Simulation summary

compound & symmetry & system & experiment & functional & remark & maximum zone-center phonon frequency (no LO-TO splitting) [cm^-1] \\
\hline
Cu2CdSiS4 & Pmn21 & - & - & r2SCAN & without LO-TO splitting & 518 \\
SiSn & Cm, no. 8 & at 6 GPa & - & r2SCAN & without LO-TO splitting & 503 \\
YWN3 & Ama2, no. 40 & - & - & r2SCAN & without LO-TO splitting & 955 \\
Sr2CN2F2 & P-3m1, no. 164 & +1% uniaxial strain along [1-100], other dimensions held & - & HISS & without LO-TO splitting & 2197 \\
GaTe & R-3m, no. 166 & - & GaTe (monoclinic layered, C2/m): highest zone-centre phonon 280 cm⁻¹ (300 K, Raman spectroscopy) & LDA & without LO-TO splitting & 290 \\
HfZrTiTe6 & P3m1, no. 156 & - & - & rVV10 & without LO-TO splitting & 233 \\
N & P63/mmc & +4.5% uniaxial strain along [11-20], other dimensions held & unstrained N2 (Pa-3): highest zone-centre phonon 2328 cm⁻¹ (Raman) & r2SCAN+D3(BJ) & without LO-TO splitting & 2498 \\
TiTe2 & P6_3/mmc, no. 194 & - & - & rVV10 & without LO-TO splitting & 255 \\
ZrNbW2Ge2 & P4mm & - & - & HSEsol & without LO-TO splitting & 272 \\
alpha-Ti & P63/mmc & +4.5% shear strain between [11-20] and [1-100] & - & GFN1-xTB (tight binding) & without LO-TO splitting & 302 \\
Na2TlInBr4 & P2/m, no. 10 & - & - & r2SCAN & without LO-TO splitting & 152 \\
Ti4N5 & I4/m, no. 87 & - & - & GFN1-xTB (tight binding) & without LO-TO splitting & 461 \\